Simulation summary

cubic ZnTe, substitutional Mn on the Zn site, 1 in 16
functional: DFT-HSE06
computed largest eigenvalue gap in the neighborhood of the Fermi level: 2.103 eV
computed energy of the lowest unoccupied state relative to the highest occupied state: 2.103 eV
net spin magnetisation per cell: 5 μB
largest on-site spin moment: 4.612 μB
measured: undoped ZnTe (F-43m): band gap 2.39 eV (2 K)

Ta6GaSb [Pm-3], Sc substituting for Ta, 1 in 24
functional: DFT-HSE06
remark: doubtful: it includes the strain energy of another functional's geometry
substitutional energy: 0.25 eV